First-principles data

MoNb12O33 [P1] by r²SCAN (remark: signs depend on the cell's orientation) => piezoelectric strain constant d21 0.0 pC/N, piezoelectric strain constant d22 0.0 pC/N, piezoelectric strain constant d23 0.0 pC/N, piezoelectric strain constant d24 0.1 pC/N, piezoelectric strain constant d25 -0.8 pC/N, piezoelectric strain constant d26 -0.5 pC/N
BiCuS4Sn [Imma], holes by r²SCAN + spin-orbit coupling (remark: The undoped crystal's own electrons and holes change the coefficient by 10 μV/K or more up to 10²⁰ per cm³ at 300 K, up to 10²⁰ at 600 K and up to 10²¹ at 900 K, and the second set's often at heavier doping and lower temperature too. Those values, of which some even have their sign reversed, hang on the overlap, and on giving electrons and holes the same relaxation time. r2SCAN can close a real gap. HSE06 gives these bands a gap of 0.29 eV) => Seebeck coefficient at 300 K and a carrier concentration of 1e+18 cm⁻³ -6 uV/K, Seebeck coefficient at 300 K and a carrier concentration of 1e+19 cm⁻³ 14 uV/K, Seebeck coefficient at 300 K and a carrier concentration of 1e+20 cm⁻³ 132 uV/K, Seebeck coefficient at 300 K and a carrier concentration of 1e+21 cm⁻³ 71 uV/K
Ca3AsP [P21/c], at 300 K by r²SCAN+rVV10 => κL,a 2.4 W/(m K), κL along b 1.9 W/(m K), κL,c 2.6 W/(m K)
spinel magnesium cobaltite by r²SCAN+U => V/N 9.4 Å^3/atom
InLaMgZn2 [I-4m2] by r²SCAN => plasma frequency 4.5 eV, RMS Fermi speed 0.62 ×10⁶ m/s, density of states at the Fermi level for both spins 0.46 per eV per atom, electron–phonon mass-enhancement parameter λ 0.36, transport EPC parameter 0.38, phonon energy at 50% of the integrated transport EPC strength λtr 12 meV
γ-magnesium orthogermanate by r²SCAN => mean CLTE (1000 K) 9.5 ppm/°C, mean CLTE (1300 K) 9.6 ppm/°C
Al2GaTe3 [C2/m] by r²SCAN+rVV10 and r²SCAN => position of the strongest infrared absorption band 260 cm^-1, IIR of the strongest band 341 km/mol, total infrared intensity 981 km/mol, frequency of the highest polar LO mode 373 cm^-1
Hf2Ni2GaSb [I-42d], holes by r²SCAN + spin-orbit coupling (remark: The undoped crystal's own electrons and holes change the coefficient by 10 μV/K or more up to 10¹⁹ per cm³ at 600 K and up to 10²⁰ at 900 K, and the second set's often at heavier doping and lower temperature too. Those values, of which some even have their sign reversed, hang on the gap, and on giving electrons and holes the same relaxation time. HSE06 gives these bands a gap of 0.50 eV) => Seebeck coefficient at 600 K and a carrier concentration of 1e+18 cm⁻³ 151 uV/K, Seebeck coefficient at 600 K and a carrier concentration of 1e+19 cm⁻³ 484 uV/K, Seebeck coefficient at 600 K and a carrier concentration of 1e+20 cm⁻³ 309 uV/K, Seebeck coefficient at 600 K and a carrier concentration of 1e+21 cm⁻³ 131 uV/K
manganese sulfite [R-3], at 600 kelvin by r²SCAN+U => frequency ω at which the normalized cumulative κL of 100 nm grains reaches 50% 54 cm^-1, frequency ω at which the normalized cumulative κL of 100 nm grains reaches 90% 168 cm^-1
β-strontium imide, holes by HSE06 + spin-orbit coupling => Seebeck coefficient at 300 K and a carrier concentration of 1e+18 cm⁻³ 514 uV/K, Seebeck coefficient at 300 K and a carrier concentration of 1e+19 cm⁻³ 321 uV/K, Seebeck coefficient at 300 K and a carrier concentration of 1e+20 cm⁻³ 160 uV/K, Seebeck coefficient at 300 K and a carrier concentration of 1e+21 cm⁻³ 75 uV/K
scheelite-type rubidium perrhenate by r²SCAN => position of the strongest infrared absorption band 924 cm^-1, IIR of the strongest band 975 km/mol, total infrared intensity 1745 km/mol, frequency of the highest polar LO mode 970 cm^-1
Ag3InGa2Se6 [I-4] by r²SCAN + spin-orbit coupling (remark: The undoped crystal's own electrons and holes change the coefficient by 10 μV/K or more up to 10¹⁹ per cm³ at 900 K, and the second set's often at heavier doping and lower temperature too. Those values, of which some even have their sign reversed, hang on the gap, and on giving electrons and holes the same relaxation time. r2SCAN usually makes a gap too narrow. HSE06 gives these bands a gap of 1.21 eV) => undoped Seebeck coefficient at 600 K in the density-of-states scattering model -557 uV/K, undoped Seebeck coefficient at 900 K in the density-of-states scattering model -355 uV/K
AsFeP [Pmn2_1] by r²SCAN => largest linear electro-optic coefficient 0.89 pm/V, maximum electro-optic figure of merit n³r 84.9 pm/V, max. EO figure of merit n³r/εr (εr parallel to the field) 2.84 pm/V
Ag2HgGeTe4 [I-4] by HSE06 + spin-orbit coupling => ni(300 K) 2.9e+15 per cm³, ni(600 K) 2.4e+17 per cm³, ni(900 K) 1.8e+18 per cm³
Cl4I2TeTl2 [I4/m] by r²SCAN+rVV10 => root-mean-square displacement of Tl along one axis at 298 K 0.228 Å, root-mean-square displacement of Te along one axis at 298 K 0.140 Å, root-mean-square displacement of I along one axis at 298 K 0.169 Å, root-mean-square displacement of Cl along one axis at 298 K 0.192 Å
BBe2HO4 [Pbca] by r²SCAN => average frequency weighted by the Be partial VDOS 693 cm^-1, average frequency weighted by the H partial VDOS 1735 cm^-1, average frequency weighted by the B partial VDOS 936 cm^-1, average frequency weighted by the O partial VDOS 556 cm^-1
InS3Y [P2_1/m], electrons as charge carriers by HSE06 + spin-orbit coupling => Seebeck coefficient at 900 K and a carrier concentration of 1e+18 cm⁻³ -624 uV/K, Seebeck coefficient at 900 K and a carrier concentration of 1e+19 cm⁻³ -427 uV/K, Seebeck coefficient at 900 K and a carrier concentration of 1e+20 cm⁻³ -236 uV/K, Seebeck coefficient at 900 K and a carrier concentration of 1e+21 cm⁻³ -91 uV/K
black sodalite (Al3Na4O12Si3) by r²SCAN => average frequency weighted by the Na partial VDOS 160 cm^-1, average frequency weighted by the Al partial VDOS 493 cm^-1, average frequency weighted by the Si partial VDOS 599 cm^-1, average frequency weighted by the O partial VDOS 509 cm^-1
Bi3Sc4Te [Cmmm] by r²SCAN+rVV10 => average self-force constant of Sc 82 N/m, average self-force constant of Bi 118 N/m, average self-force constant of Te 96 N/m
Cu2ZnZr [Fm-3m] by r²SCAN => plasma frequency 4.5 eV, RMS Fermi speed 0.60 ×10⁶ m/s, ħω_ln 11 meV, ħω̄_2 15 meV, Eliashberg function moment 2∫ω α²F(ω) dω 74 meV², λ-weighted median phonon energy 9.7 meV
β-Sn [I41/amd] by r²SCAN => electron–phonon mass-enhancement parameter λ 0.78, Σλ_ν/λ for the three lowest phonon branches (ν = 1–3) 61 %, SC transition temperature (Tc) 3.3 K, anisotropic superconducting transition temperature 3.6 K, Tc (McMillan) 3.6 K, Tc^AD 3.7 K; vs observed: electron–phonon coupling constant 0.72 (inversion of superconducting tunnelling spectra), superconducting temperature 3.7 K (β-tin)
In3Se4 [R-3m], at 300 K by r²SCAN+rVV10 => upper cut-off frequency enclosing 50% of the integrated spectral thermal conductivity κ(ω) 46 cm^-1, upper cut-off frequency enclosing 90% of the integrated spectral thermal conductivity κ(ω) 127 cm^-1
bulk Janus 2H-molybdenum sulfide selenide by r²SCAN => fixed-lattice dE_VBM/dT at 300 K 0.00 meV/K, zero-point renormalization of the valence band maximum at fixed lattice parameters 4 meV, valence band edge shift at 300 K (fixed lattice) 3 meV
Ti3Ni4Sb4 [I-42m] by r²SCAN (remark: signs depend on the cell's orientation) => e14 -0.39 C m⁻², e36 -0.40 C m⁻²
rubidium hexafluoromanganate(IV) [P6_3mc], at 300 kelvin by r²SCAN+U => κL,a 0.84 W/(m K), κL along b 0.84 W/(m K), κL,c 0.67 W/(m K)
Cs2LiNbS4 [P-1] by r²SCAN and r²SCAN+rVV10 => static dielectric constant ε0 7.1
rubidium pentahydrogen diphosphate [C2/c], holes by r²SCAN + spin-orbit coupling (remark: The holes are so heavy that they may hop rather than move in bands, which the calculation assumes) => Seebeck coefficient at 600 K and a carrier concentration of 1e+18 cm⁻³ 864 uV/K, Seebeck coefficient at 600 K and a carrier concentration of 1e+19 cm⁻³ 666 uV/K, Seebeck coefficient at 600 K and a carrier concentration of 1e+20 cm⁻³ 468 uV/K, Seebeck coefficient at 600 K and a carrier concentration of 1e+21 cm⁻³ 269 uV/K
Ni4O8Zn [R-3m] by r²SCAN+U => E_hull 89 meV atom⁻¹, crystallographic density Dx 5.20 g/cm³
KCuO [I4/mmm], at 300 K by r²SCAN => upper cut-off frequency enclosing 50% of the integrated spectral thermal conductivity κ(ω) 45 cm^-1, upper cut-off frequency enclosing 90% of the integrated spectral thermal conductivity κ(ω) 108 cm^-1
strontium zinc oxysulfide [Cmc2_1] by r²SCAN (remark: signs depend on the cell's orientation) => ionic part of the EO coefficient r33 -0.86 pm/V, ionic part of the EO coefficient r23 -0.97 pm/V, ionic part of the EO coefficient r51 0.50 pm/V, ionic part of the EO coefficient r13 0.22 pm/V, ionic part of the EO coefficient r42 -0.33 pm/V
AlMg2N4Ta [Pmn2_1] by r²SCAN => frequency of the highest polar LO mode 875 cm^-1
η-Cu3OTi3 by r²SCAN => root-mean-square displacement of Ti along one axis at 0 K 0.043 Å, root-mean-square displacement of Cu along one axis at 0 K 0.042 Å, root-mean-square displacement of O along one axis at 0 K 0.051 Å